First-principles data

1. HfTaTi2O8 (space group Pmmm), -0.5% biaxial strain in the (001) plane: r2SCAN average volume per atom 11.3 Å^3/atom
2. BaSrZr2O6 (space group P4/mmm), P4/mmm order with 67% unlike pairs: PET-MAD-S 1.6 (machine-learned potential) average volume per atom 14.5 Å^3/atom
3. Zn3P2 (space group Pn-3m): PBEsol average volume per atom 17.8 Å^3/atom [lab value: Zn3P2 (P42/nmc): volume 18.59 Å³/atom (diffraction)]
4. SnTiS2Se2 (space group P2/m): LDA average volume per atom 21.3 Å^3/atom